{"compound": "In5N2Sb3", "space_group": "R3m", "method": "PET-OMat-S (machine-learned potential)", "shear modulus (Hill average) [GPa]": 10.55, "Young's modulus (Hill average) [GPa]": 29.17, "elastic constant C11 [GPa]": 45.48, "elastic constant C12 [GPa]": 30.72, "elastic constant C13 [GPa]": 39.17, "elastic constant C33 [GPa]": 90.95}
{"compound": "zinc blende tin carbide", "method": "PBEsol", "shear modulus (Hill average) [GPa]": 87.81, "Young's modulus (Hill average) [GPa]": 216.3, "elastic constant C11 [GPa]": 209.3, "elastic constant C12 [GPa]": 96.78, "elastic constant C44 [GPa]": 118.3}
{"compound": "LaPd2As2", "space_group": "No. 123", "method": "PET-OMat-S (machine-learned potential)", "shear modulus (Hill average) [GPa]": 26.26, "Young's modulus (Hill average) [GPa]": 71.87, "elastic constant C11 [GPa]": 150.5, "elastic constant C12 [GPa]": 61.38, "elastic constant C13 [GPa]": 62.84, "elastic constant C33 [GPa]": 144.0}
{"compound": "zinc blende Sn0.5Ge0.5", "method": "RPBE", "shear modulus (Hill average) [GPa]": 27.91, "Young's modulus (Hill average) [GPa]": 68.41, "elastic constant C11 [GPa]": 68.62, "elastic constant C12 [GPa]": 27.93, "elastic constant C44 [GPa]": 34.51}
{"compound": "Ti6PtPd", "space_group": "No. 123", "method": "PET-OMat-S (machine-learned potential)", "shear modulus (Hill average) [GPa]": 25.27, "Young's modulus (Hill average) [GPa]": 71.07, "elastic constant C11 [GPa]": 162.3, "elastic constant C12 [GPa]": 113.1, "elastic constant C13 [GPa]": 111.5, "elastic constant C33 [GPa]": 142.9}
{"compound": "Cs2Rb2Cl3Br", "space_group": "No. 99", "method": "PBE", "shear modulus (Hill average) [GPa]": 6.75, "Young's modulus (Hill average) [GPa]": 17.54, "elastic constant C11 [GPa]": 23.54, "elastic constant C12 [GPa]": 14.82, "elastic constant C13 [GPa]": 5.17}
{"compound": "Al4NPAs2", "space_group": "No. 160", "method": "GFN1-xTB (tight binding)", "shear modulus (Hill average) [GPa]": 25.09, "Young's modulus (Hill average) [GPa]": 67.49, "elastic constant C11 [GPa]": 110.3, "elastic constant C12 [GPa]": 64.33, "elastic constant C13 [GPa]": 42.06, "elastic constant C33 [GPa]": 135.6}
{"compound": "NaLiTa2O6", "space_group": "No. 65", "method": "SevenNet-l3i5 (machine-learned potential)", "shear modulus (Hill average) [GPa]": 100.1, "Young's modulus (Hill average) [GPa]": 241.6, "Poisson's ratio (Hill average)": 0.207, "longitudinal speed of sound in a polycrystal [km/s]": 6.324, "transverse speed of sound in a polycrystal [km/s]": 3.843, "elastic Debye temperature [K]": 552.8}
{"compound": "CsPbClI2", "space_group": "No. 47", "method": "PET-OMAD-S (machine-learned potential)", "shear modulus (Hill average) [GPa]": 4.37, "Young's modulus (Hill average) [GPa]": 12.06, "Poisson's ratio (Hill average)": 0.379, "longitudinal speed of sound in a polycrystal [km/s]": 2.125, "transverse speed of sound in a polycrystal [km/s]": 0.938, "elastic Debye temperature [K]": 90.65}
{"compound": "Ta2W2CN", "space_group": "No. 10", "method": "MACE-MPA-0 (machine-learned potential)", "shear modulus (Hill average) [GPa]": 91.90, "Young's modulus (Hill average) [GPa]": 248.3, "Poisson's ratio (Hill average)": 0.351, "longitudinal speed of sound in a polycrystal [km/s]": 4.971, "transverse speed of sound in a polycrystal [km/s]": 2.383, "elastic Debye temperature [K]": 340.0}
{"compound": "zinc zirconate (ZnZrO3)", "space_group": "No. 161", "method": "SevenNet-0 (machine-learned potential)", "shear modulus (Hill average) [GPa]": 60.52, "Young's modulus (Hill average) [GPa]": 161.7, "Poisson's ratio (Hill average)": 0.336, "longitudinal speed of sound in a polycrystal [km/s]": 6.620, "transverse speed of sound in a polycrystal [km/s]": 3.288, "elastic Debye temperature [K]": 478.0}
{"compound": "rock salt cadmium telluride", "method": "PET-MAD-S 1.6 (machine-learned potential)", "shear modulus (Hill average) [GPa]": 25.81, "Young's modulus (Hill average) [GPa]": 66.02, "Poisson's ratio (Hill average)": 0.279, "longitudinal speed of sound in a polycrystal [km/s]": 3.454, "transverse speed of sound in a polycrystal [km/s]": 1.912, "elastic Debye temperature [K]": 208.3, "experiment": "CdTe (F-43m): shear modulus = 13.9 GPa (polycrystal), Young's modulus = 37.3 GPa; CdTe (phase not stated): Debye temperature = 158 K (bulk value); CdTe (zincblende, F-43m): Poisson's ratio = 0.41, longitudinal speed of sound = 3.35 km/s, transverse speed of sound = 1.7 km/s (300 K)"}
{"compound": "ZrSSe", "space_group": "No. 156", "method": "MACE-MPA-0+D3(BJ) (machine-learned potential)", "shear modulus (Hill average) [GPa]": 22.56, "Young's modulus (Hill average) [GPa]": 55.78, "elastic constant C11 [GPa]": 126.8, "elastic constant C12 [GPa]": 22.84, "elastic constant C13 [GPa]": 8.14, "elastic constant C33 [GPa]": 39.20}
{"compound": "WZ indium phosphide", "method": "PET-OMAD-S (machine-learned potential)", "shear modulus (Hill average) [GPa]": 29.90, "Young's modulus (Hill average) [GPa]": 77.55, "energy relative to the zinc blende structure [meV/atom]": 3.19, "Poisson's ratio (Hill average)": 0.297, "Vickers hardness (empirical estimate) [GPa]": 4.516, "longitudinal speed of sound in a polycrystal [km/s]": 4.661, "experiment": "InP (F-43m): shear modulus = 34.3 GPa (isotropic average of measured elastic constants), Young's modulus = 86 GPa, Poisson's ratio = 0.36, nanoindentation hardness = 5.1 GPa, longitudinal speed of sound = 4.99 km/s"}
{"compound": "arsenic triselenide (As2Se3)", "space_group": "No. 12", "method": "PBE+D3(BJ)", "shear modulus (Hill average) [GPa]": 25.32, "Young's modulus (Hill average) [GPa]": 60.76, "Poisson's ratio (Hill average)": 0.200, "experiment": "As2Se3 (amorphous): shear modulus = 7 GPa; As2Se3 (amorphous, glass): Young's modulus = 18.3 GPa, Poisson's ratio = 0.288"}
{"compound": "Ni3GeSi2", "space_group": "No. 11", "method": "PET-OMat-S (machine-learned potential)", "shear modulus (Hill average) [GPa]": 55.36, "Young's modulus (Hill average) [GPa]": 148.6}
{"compound": "ordered InCl0.5I0.5", "space_group": "No. 123", "method": "MACE-MPA-0 (machine-learned potential)", "shear modulus (Hill average) [GPa]": 5.82, "Young's modulus (Hill average) [GPa]": 15.74, "elastic constant C11 [GPa]": 25.71, "elastic constant C12 [GPa]": 19.58, "elastic constant C13 [GPa]": 8.64, "elastic constant C33 [GPa]": 35.25}
{"compound": "V3CN2", "space_group": "No. 12", "method": "PET-OMat-S (machine-learned potential)", "shear modulus (Hill average) [GPa]": 163.6, "Young's modulus (Hill average) [GPa]": 413.9, "Poisson's ratio (Hill average)": 0.265, "longitudinal speed of sound in a polycrystal [km/s]": 9.220, "transverse speed of sound in a polycrystal [km/s]": 5.212, "elastic Debye temperature [K]": 833.9}
{"compound": "Cu2GaAlO4", "space_group": "No. 10", "method": "MACE-MPA-0 (machine-learned potential)", "shear modulus (Hill average) [GPa]": 62.96, "Young's modulus (Hill average) [GPa]": 165.4, "Poisson's ratio (Hill average)": 0.313, "longitudinal speed of sound in a polycrystal [km/s]": 6.500, "transverse speed of sound in a polycrystal [km/s]": 3.389, "elastic Debye temperature [K]": 509.2}
{"compound": "CaMg2As2", "space_group": "P-3m1", "method": "r²SCAN", "shear modulus (Hill average) [GPa]": 40.93, "Young's modulus (Hill average) [GPa]": 98.41, "elastic constant C11 [GPa]": 114.3, "elastic constant C12 [GPa]": 35.81, "elastic constant C13 [GPa]": 25.77}
{"compound": "Ga2Al3Sb4As", "space_group": "No. 160", "method": "PET-OMAD-S (machine-learned potential)", "shear modulus (Hill average) [GPa]": 28.01, "Young's modulus (Hill average) [GPa]": 71.31, "elastic constant C11 [GPa]": 94.89, "elastic constant C12 [GPa]": 33.50, "elastic constant C13 [GPa]": 28.28, "elastic constant C33 [GPa]": 101.2}
{"compound": "MnFePt6", "space_group": "No. 123", "method": "SevenNet-l3i5 (machine-learned potential)", "shear modulus (Hill average) [GPa]": 85.38, "Young's modulus (Hill average) [GPa]": 226.6, "elastic constant C11 [GPa]": 306.6, "elastic constant C12 [GPa]": 193.6, "elastic constant C13 [GPa]": 173.4, "elastic constant C33 [GPa]": 279.6}
{"compound": "Si5C3Ge2", "space_group": "No. 156", "method": "SevenNet-l3i5 (machine-learned potential)", "shear modulus (Hill average) [GPa]": 24.21, "Young's modulus (Hill average) [GPa]": 67.03, "elastic constant C11 [GPa]": 176.1, "elastic constant C12 [GPa]": 72.12, "elastic constant C13 [GPa]": 58.65, "elastic constant C33 [GPa]": 144.2}
{"compound": "Cd2ZnS2Se", "space_group": "No. 156", "method": "Stillinger-Weber (force field)", "shear modulus (Hill average) [GPa]": 36.19, "Young's modulus (Hill average) [GPa]": 92.70, "elastic constant C11 [GPa]": 123.2, "elastic constant C12 [GPa]": 44.90, "elastic constant C13 [GPa]": 42.80, "elastic constant C33 [GPa]": 126.6}
{"compound": "ZrTa3Si4", "space_group": "Pmm2", "method": "PET-OMAD-S (machine-learned potential)", "shear modulus (Hill average) [GPa]": 67.13, "Young's modulus (Hill average) [GPa]": 177.2}
{"compound": "SnSi5", "space_group": "No. 156", "method": "PBEsol", "shear modulus (Hill average) [GPa]": 44.32, "Young's modulus (Hill average) [GPa]": 112.0, "elastic constant C11 [GPa]": 137.6, "elastic constant C12 [GPa]": 54.76, "elastic constant C13 [GPa]": 39.51, "elastic constant C33 [GPa]": 166.3}
{"compound": "ordered Ge0.25Si0.75", "space_group": "No. 166", "method": "PBEsol", "shear modulus (Hill average) [GPa]": 58.38, "Young's modulus (Hill average) [GPa]": 143.3, "elastic constant C11 [GPa]": 172.9, "elastic constant C12 [GPa]": 49.59, "elastic constant C13 [GPa]": 40.53}
{"compound": "Ba2OI2", "space_group": "No. 72", "method": "LDA", "shear modulus (Hill average) [GPa]": 10.73, "Young's modulus (Hill average) [GPa]": 28.87, "Poisson's ratio (Hill average)": 0.345, "longitudinal speed of sound in a polycrystal [km/s]": 2.879, "transverse speed of sound in a polycrystal [km/s]": 1.401}
{"compound": "Li3LaPBi", "space_group": "No. 156", "method": "SevenNet-0 (machine-learned potential)", "shear modulus (Hill average) [GPa]": 21.28, "Young's modulus (Hill average) [GPa]": 55.55, "elastic constant C11 [GPa]": 84.31, "elastic constant C12 [GPa]": 27.42, "elastic constant C13 [GPa]": 31.89, "elastic constant C33 [GPa]": 77.45}
{"compound": "Au3Pb", "space_group": "No. 59", "method": "PET-MAD-S 1.6 (machine-learned potential)", "shear modulus (Hill average) [GPa]": 12.22, "Young's modulus (Hill average) [GPa]": 34.55, "Poisson's ratio (Hill average)": 0.414, "longitudinal speed of sound in a polycrystal [km/s]": 2.323, "transverse speed of sound in a polycrystal [km/s]": 0.892, "elastic Debye temperature [K]": 108.2}
{"compound": "In3PAs2", "space_group": "No. 156", "method": "PBEsol", "remark": "doubtful: the k-mesh, or the interpolation on it, may be too coarse", "shear modulus (Hill average) [GPa]": 24.80, "Young's modulus (Hill average) [GPa]": 65.25, "elastic constant C11 [GPa]": 96.30, "elastic constant C12 [GPa]": 45.86, "Poisson's ratio (Hill average)": 0.316, "Vickers hardness (empirical estimate) [GPa]": 3.745}
{"compound": "barium aluminum tantalate (Ba2AlTaO6)", "space_group": "No. 123", "method": "PBE", "shear modulus (Hill average) [GPa]": 104.7, "Young's modulus (Hill average) [GPa]": 256.7, "elastic constant C11 [GPa]": 308.9, "elastic constant C12 [GPa]": 99.86, "elastic constant C13 [GPa]": 99.33}